compound, space group, case, functional, cell volume per atom [Å^3/atom], experiment
Ta2O5, I4/mmm, -, r²SCAN, 18.9, Ta2O5 (Pmmm): volume = 12.73 Å³/atom (diffraction)
ordered Cd0.5Hg0.5Te, "P3m1, no. 156", at 1 gigapascals, LDA, 32.7, -
BaHfNi4Al6, "P6/mmm, no. 191", -3% uniaxial strain parallel to [1-100], MACE-MPA-0 (machine-learned potential), 16.0, -
WGe2, I4/mmm, at 3 GPa, PW91, 15.3, -
alpha-BiB3O6, -, -1.6% uniaxial strain parallel to [001], PET-OMAD-S (machine-learned potential), 11.5, unstrained BiB3O6 (C2): volume = 11.13 Å³/atom (diffraction)
FeCo3, "Pmm2, no. 25", -, MEAM (force field), 11.3, -
Ta2VTiSi4, "Pmm2, no. 25", -, LDA, 14.4, -
HfZr2TiN4, "Imm2, no. 44", -, PBE, 11.4, -
MgO, "Fm-3m, no. 225", +0.8% biaxial strain parallel to (001), rigid-ion Morse (force field), 9.6, unstrained MgO (Fm-3m): volume = 9.44 Å³/atom (diffraction)
Na8Ni5O10, "Cm, no. 8", -, PBE+U, 13.3, -
LaPdSn, "F-43m, no. 216", -, r²SCAN, 26.9, -
B2 CoFe, Pm-3m, +2% uniaxial strain along [111], PBEsol, 11.1, unstrained CoFe (Pm-3m): volume = 11.66 Å³/atom (diffraction)
LaScO3, "C2/m, no. 12", -, MACE-MPA-0 (machine-learned potential), 14.3, LaScO3 (Pnma): volume = 13.31 Å³/atom (diffraction)
Pt6Ge2Si, "P-62m, no. 189", +1% uniaxial strain parallel to [1-100], SevenNet-0 (machine-learned potential), 15.7, -
ordered Ge0.5Si0.5O2, "Ima2, no. 46", -, LDA, 20.4, -
CsSnF3, Pm-3m, -, PBE, 22.0, "CsSnF3 (P21/c): volume = 22.72 Å³/atom (296 K, diffraction)"